Q: What does DFT (LDA) give for manganese gallium selenide (I-42m) (-0.8% (001) biaxial strain)?
A: The largest spin moment on one atom is 4.579 μB.
As measured, unstrained MnGa2Se4 (I-4) has an ordered moment of 4.8 μB (for Mn, neutron powder diffraction at 4.2 and 3 K).

Q: What does DFT-PBEsol give for Mo6Cr7 (R-3m)?
A: The density of states within about 0.4 eV of the Fermi level is 1.171 states/eV per atom.

Q: What does DFT-PBE give for Sn2PbSi (Pmm2) (lattice fixed to that of Sn2GeSi)?
A: The theoretical band gap is 0.00 eV.

Task: estimate the PBE+U result for BaCo2F8 (I4/mmm).
Answer: lattice constant a 7.195 Å and lattice constant c 10.73 Å

Task: estimate the DFT-PBEsol result for TiGeO4 (Cmmm) (remark: doubtful).
Answer: static dielectric constant 65.5

Q: What does r2SCAN0 give for NiAs-type magnesium telluride (P63/mmc) (at 3 GPa)?
A: The theoretical band gap is 2.58 eV.
As measured, MgTe (zincblende, F-43m) at ambient pressure has a band gap of 3.4 eV (direct, low temperature).

Q: What does GFN1-xTB (tight binding) give for W3ZrS4Se4 (P-6m2) (-1.2% (0001) biaxial strain) (remark: doubtful: it relaxed to a cell whose proportions differ from the given one's by over 8%)?
A: The energy relative to the unstrained cell is 3.748 meV/atom and the mean in-plane stress, positive in tension is -2.353 GPa.

Q: What does DFT-PBEsol give for Sc2GaAlO6 (R3)?
A: The bulk modulus is 189 GPa.